Ga_Cu in Cu(110) (site depth 2.5 Å) / r2SCAN+rVV10 on rescaled rev-vdW-DF2 geometries (remark: the same calculation in rev-vdW-DF2 missed its lab check on pure metals) / substitution energy E_sub with GaH3 gas minus 3/2 H2 as the Ga reservoir and solid Cu as the Cu reservoir -1.96 eV / energy of segregation from the corresponding site 3.7 Å deep to this site (negative if favorable) -0.01 eV
In3Pd2 [P-3m1, No. 164] / LAK (remark: not checked against measurements) / areal ballistic conductance for transport normal to the (0001) plane 0.418 ×10¹⁵ S/m² / areal ballistic conductance for transport normal to the (10-10) plane 0.533 ×10¹⁵ S/m² / areal ballistic conductance for transport normal to the (11-20) plane 0.518 ×10¹⁵ S/m² / areal ballistic conductance for transport normal to the (10-11) plane 0.509 ×10¹⁵ S/m² / ballistic conductance per area, mean over all planes 0.499 ×10¹⁵ S/m²
a free-standing (110) film of 6 cation layers cut from tetragonal (P42/nmc) Hf0.5Zr0.5O2, indexed on a 3.6 × 3.6 × 5.2 Å cell, Hf and Zr in alternate planes, in-plane lattice relaxed, with areas as cut, bare / one-shot HSE06 on r2SCAN+rVV10 orbitals and geometries (remark: this method missed its lab check; the k-mesh can miss a band edge) / IE from the bulk valence band edge (two-face mean) 8.98 eV
formation of [TeO(HO2)2(OH)3]⁻ and H2O from [TeO(HO2)(OH)4]⁻ and H2O2 in aqueous media, ligand, in any protonation state: peroxide / r2SCAN-D4/SMD//B3LYP-D4 with 12 explicit outer waters (remark: not checked against measurements, and ωB97M-V/SMD's mean absolute error on binding constants is 1.8 log units) / decimal logarithm of the equilibrium constant K at 25 °C 2.6
CH3NHCH2* ⟶ CH3NHCH* + H* at the Ni-terminated (100) facet of δ-phase Ni2Si (lattice constants b < a < c) / optB88-vdW//rev-vdW-DF2 (remark: the same calculation in rev-vdW-DF2 missed its lab check) / reaction barrier measured from the adsorbed reactant 0.84 eV
one Cu atom on free-standing monolayer 1T-HfSe2 with two Se vacancies, one in each face and as close as they can be, where it lands, in a periodic sheet of 46 atoms / HSE06+rVV10 on r2SCAN+rVV10 geometries / HOMO level, with the atom-side vacuum level as zero -4.92 eV / lowest unoccupied level relative to vacuum on the atom side -4.67 eV
W [Im-3m], free-standing 0.46 nm thick (111) film, 5 atomic layers, 300 K, current along [10-1] / r2SCAN (remark: not checked against measurements; very sensitive to the Fermi level) / ballistic conductance per width G/W at -0.2 eV relative to the Fermi level 4.29 G₀/nm / ballistic conductance per width G/W at -0.1 eV relative to the Fermi level 3.44 G₀/nm / ballistic conductance per width G/W at +0.1 eV relative to the Fermi level 1.48 G₀/nm / ballistic conductance per width G/W at +0.2 eV relative to the Fermi level 2.10 G₀/nm
amorphous ternary oxide containing indium and gallium in a mole ratio of 1 to 5, Ga atom (with a share of the trapped electrons; neighbours O at 1.84, 1.87 and 1.93 Å; nearest metal Ga at 2.43 Å; 4.58 Å from the defect) at an O vacancy holding one H (charge -1; as H on metal; the missing O was bonded to 3 Ga; nearest metals Ga at 1.9 Å, Ga at 2.0 Å, Ga at 2.6 Å, Ga at 3.2 Å and Ga at 3.4 Å) / r2SCAN ΔSCF (remark: not checked against measurements; a learned potential made the glass; metals trap two of the electrons, and in HSE06 such forms are almost never as stable as charge +1; without the cell's charged background, about 0.2 eV higher per unit of positive charge) / core-electron binding energy shift ΔCEBE of Ga 2p from the Ga mean in the defect-free film -0.30 eV
an isolated pair of neutral Al and Cr atoms, lowest electronic state found, head-on collision, by centre-of-mass energy / scalar-relativistic LDA (remark: not checked against measurements) / apsis of the collision at 1000 eV 0.4316 Å / apsis of the collision at 3000 eV 0.2826 Å
OH adsorbed on α-cristobalite SiO2(101) with 4.9 Si-CH3 per nm², coverage 0.61 per nm², intact / r2SCAN+rVV10 (remark: at best metastable, as a reacted form is lower in r2SCAN+rVV10) / net atoms-in-molecules (Bader) charge on the adsorbate -0.03 e / adsorption-induced change in vacuum level, ΔE_vac 0.20 eV / size of the Hirshfeld-partitioned spin moment on the adsorbed species 0.96 μ_B
amorphous Si3N4 (NH2: 4.3 nm⁻², NH: 4.3 nm⁻²), F atom (bonded to Si of the surface; the lower in binding energy of 2 such) of reacted F2 (split into 2 × F (on Si)), coverage 0.86 per nm² / r2SCAN+rVV10 (remark: one small patch, and a learned potential made the glass; the surface is metastable, as it has a lower form; other products may be lower) / adsorbate–substrate bond distance d(F–Si) 1.61 Å / vertical distance above the highest heavy atom of the adsorbate-free surface -0.3 Å
O-site N dopant in low-density a-InGaZnO4 (4.75 g/cc), at an O site originally bonded to Zn at 1.95 Å, Zn at 2.00 Å, Zn at 2.05 Å, In at 2.06 Å / HSE06 (remark: a learned potential made the glass; not checked against measurements, and a related check on crystals missed; a single hole may be bound too weakly; one site in one model) / effective correlation energy U -0.15 eV
H_i in a-In-Ga-Zn-O (In:Ga:Zn = 1:4:1), 174-atom sample no. 6, Fermi level at the conduction band minimum, against ½H2 / HISS (remark: a learned potential made the glass; the activation energy is too high, to judge by measurements) / ΔE_f(min) + ΔE_m(long-range) for charge state +1 1.24 eV
Pca2₁ HfO2 with Ce on 12.5% of the cation sites, clustered on neighbouring sites, stress-free, Hf28Ce4O64 cell / LDA / a-axis length 5.215 Å / lattice constant b 5.034 Å / c-axis lattice parameter 5.060 Å
e + TaO2I → O + TaOI+ + 2e (dissociative ionization, gas phase) / r2SCAN-D4//ωB97X-D3(BJ) (remark: not checked against measurements) / thermodynamic threshold energy at 0 K 14.76 eV
electron-induced heterolytic dissociation WCl5(NH2) → WCl5⁻ + NH2⁺ in the gas phase / r2SCAN-D4//ωB97X-D3(BJ) (remark: not checked against measurements) / thermodynamic threshold energy at 0 K 10.35 eV
amorphous ternary oxide containing indium and gallium in a mole ratio of 1 to 2, Ga atom (neighbours O at 1.79, 1.88 and 1.89 Å; nearest metal Ga at 2.73 Å; 2.04 Å from the defect) with the most spin in its sphere at an O vacancy (charge +1; the missing O was bonded to 3 Ga; nearest metals Ga at 1.8 Å, Ga at 2.0 Å, Ga at 2.2 Å, In at 3.3 Å and Ga at 3.4 Å) / LAK on r2SCAN geometries (remark: not checked against measurements; a learned potential made the glass; the isotropic part lacks core polarization; this form is never the stable one in HSE06) / Fermi contact term of the ⁶⁹Ga nucleus 1644 MHz / ⁶⁹Ga principal hyperfine coupling (smallest in magnitude) 1574 MHz / ⁶⁹Ga hyperfine principal value (intermediate in magnitude) 1577 MHz / ⁶⁹Ga hyperfine principal value (largest in magnitude) 1780 MHz
fourth intermediate in the aqueous cleavage of the Si-N bond of Si(NH2)2F-NHSiH3 (a cluster model of silicon nitride) by HF, 6 further explicit waters, etchant at 1 mol/L, associative path; at this point: adduct / B3LYP-D4/C-PCM / length of the Si–N bond to the leaving group 1.810 Å / d(Si–O) of the new bond 1.746 Å / new bond–leaving group bond angle 91 deg
nickel monoaluminide [Pm-3m, No. 221], (110) surface plane, unreconstructed / PBEsol (remark: not checked against measurements) / work function Φ 4.83 eV; vs measured: work function 4.81 eV (CsCl structure (B2), (110) face, photoemission low-energy cutoff)
wurtzite-structure ZnO with 66.7% of its cation sites occupied by Mg, (0001) film at +1% biaxial strain, one quasi-random Mg32Zn16O48 cell / r2SCAN+rVV10 / effective coordination number around Mg 4.0 / mean bond length of magnesium atoms 1.972 Å / effective coordination number around Zn 4.0 / mean bond length of zinc atoms 1.982 Å / effective coordination number around O 4.0 / mean bond length of oxygen atoms 1.975 Å
scandium trialuminide [Pm-3m, No. 221], vacancy-assisted Cr migration, on Al's site, paired with a vacancy of Al / optB86b-vdW on r2SCAN geometries / local magnetic moment on Cr in the most stable configuration 2.95 μ_B
the aqueous oxidation of the Si-H bond of Si-H on the dimer of a nine-atom cage cut from Si(100) and capped with H (a cluster model of silicon) by HO2⁻, 3 further explicit waters, etchant at 1 mol/L, multistep oxidation / LC-ωPBE-D3(BJ)/SMD//B3LYP-D4 (remark: this method missed its lab check) / Gibbs energy change ΔG for forming the prereaction complex from the separated reactants at 25 °C 14.4 kJ/mol / ΔG‡(TS1) vs. separated reactants (Si–O formation, 25 °C) 37.2 kJ/mol / Gibbs free energy of the intermediate (adduct) relative to the separated reactants at 25 °C 29.9 kJ/mol / Gibbs free energy of TS2 (H–O formation, Si–H and O–O cleavage, H transfer) relative to the separated reactants at 25 °C 114.4 kJ/mol / Gibbs free energy of the product complex relative to the separated reactants at 25 °C -409.4 kJ/mol
a-WO3 surface (4.1 OH nm⁻²) representing the native oxide of tungsten, reaction O-H* + Ru(EtCp)2 → O-Ru(EtCp)* + EtCpH (Ru(EtCp)2 = bis(ethylcyclopentadienyl)ruthenium) at a full inhibitor layer of (dimethylamino)trimethylsilane (bound by SiMe3(NMe2) + H* → SiC3H9* + C2H7N; 2.7 per nm²), 1.46 nm² cell, gas at 10 Pa / transition-state theory on HSE06-D3(BJ)//r2SCAN+rVV10 (remark: not checked against measurements; a higher saddle may lie on the way; an unconfirmed saddle; one patch of a glass that a learned potential made; with estimated vibrations) / Arrhenius activation energy of the surface reaction starting from the adsorbed state at 250 °C 3.95 eV / base-10 logarithm of the unimolecular rate constant from the adsorbed state in s⁻¹ at 250 °C -24.9 / log10 k_r (reverse reaction, k_r in s⁻¹) at 250 °C 9.8 / log10 of the reactive sticking probability at 250 °C -37.0
pristine Ru(0001), surface Ru atom (bonded to 9 Ru, and to O of the adsorbate; level with the adsorbate-free surface's top heavy atom) beside intact adsorbed MeOH, coverage 0.99 per nm² / RPBE ΔSCF on r2SCAN+rVV10 geometries / Ru 3d5/2 binding energy (referenced to the Fermi level, calibrated to one measured line) 279.83 eV / Ru 3d5/2 chemical shift referenced to the substrate's own Ru 3d5/2 line -0.17 eV
H-elimination step cyclo[CH2CH2CH2CH2CH2CH2CHCH]* → cyclo[CH2CH2CH2CHCH2CH2CHCH]* + H* on an Rh(111) slab / optB88-vdW//rev-vdW-DF2 (remark: not checked against measurements) / reaction energy relative to isolated adsorbed species, without coadsorbate interactions 0.36 eV
α-molybdenum dichloride / RPBE//rev-vdW-DF2 (remark: not checked against measurements) / harmonic formation free energy at 200 °C relative to solid Mo and gaseous Cl2 at 1 bar -0.619 eV atom⁻¹ / harmonic formation free energy at 300 °C relative to solid Mo and gaseous Cl2 at 1 bar -0.564 eV atom⁻¹ / harmonic formation free energy at 400 °C relative to solid Mo and gaseous Cl2 at 1 bar -0.510 eV atom⁻¹
non-crystalline Al2O3 with 7.2 surface OH groups per square nanometer, reaction Ru(chd)(CO)3 → Ru(chd)(CO)2* + CO (Ru(chd)(CO)3 = tricarbonyl(1,3-cyclohexadiene)ruthenium), 1.11 nm² cell, gas at 10 Pa / transition-state theory on optB88-vdW//r2SCAN+rVV10 (remark: not checked against measurements; one patch of a glass that a learned potential made; other bonds change too; the slab has a lower form) / k_B T² d ln k_des/dT for the gaseous product at 250 °C 0.20 eV / decadic logarithm of the rate constant for release of the gaseous product from the surface in s⁻¹ at 250 °C 12.3
Al0.75Sc0.25N (wurtzite), Ca content 4.17% and Zr content 4.17% of cation sites, stress-free, one quasi-random Al32Sc12Zr2Ca2N48 cell, uniform polarization reversal through the layered hexagonal structure / r2SCAN+rVV10 / transition-state volume per cation 22.30 Å3 / saddle-point c/a ratio 1.285 / calculated VBM–CBM gap (at the transition state) 2.10 eV
P42/nmc-phase HfO2 whose cation sites are 9.38% Mg and whose O sites are 4.69% vacant, the vacancies compensating the dopant, stress-free, one quasi-random Hf29Mg3O61 cell / PBEsol (remark: not checked against measurements; the tetragonal cell is distorted, and is tetragonal only on average; nearer to cubic than to tetragonal) / calculated VBM–CBM gap (counting any defect levels) 4.25 eV
amorphous MoO3 with 4.1 × 10¹⁴ OH/cm² (model of Mo native oxide), reaction O-H* + HfCpCl3 → O-Hf(C5H5)Cl2* + HCl (HfCpCl3 = trichloro(cyclopentadienyl)hafnium), 1.46 nm² cell, gas at 10 Pa / transition-state theory on rev-vdW-DF2//r2SCAN+rVV10 (remark: this method missed its lab check on sticking probabilities; one patch of a glass that a learned potential made) / log₁₀ of the net reaction rate per surface site (s⁻¹) at 150 °C, side reactions ignored 1.2 / log₁₀ of the net reaction rate per surface site (s⁻¹) at 250 °C, side reactions ignored 1.1 / log₁₀ of the net reaction rate per surface site (s⁻¹) at 350 °C, side reactions ignored 0.9 / log₁₀ of the net reaction rate per surface site (s⁻¹) at 450 °C, side reactions ignored 0.7
loss of one F atom from adsorbed SiF3 to the surface, forming SiF2* and F*, on Si-terminated MoSi2(112) in the tetragonal phase / harmonic transition-state theory on optB88-vdW//rev-vdW-DF2 (remark: the same calculation in rev-vdW-DF2 missed its lab check on barriers) / log10 k_fwd (s⁻¹) at 200 °C 7.4 / log10 k_fwd (s⁻¹) at 300 °C 8.2 / log10 k_fwd (s⁻¹) at 400 °C 8.8 / log10 k_b (s⁻¹ per site, unit coverages) at 300 °C 9.0
SiI2OCH3* → CH3O* + SiI2* on Si-terminated TaSi2(10-12) / rev-vdW-DF2 / breaking O-Si bond distance at the TS 2.78 Å / magnitude of the imaginary frequency at the transition state in the rigid-slab approximation 10 cm-1 / net Bader charge of the adsorbate at the transition state -0.93 e / E_ZPE(TS) − E_ZPE(IS) -0.02 eV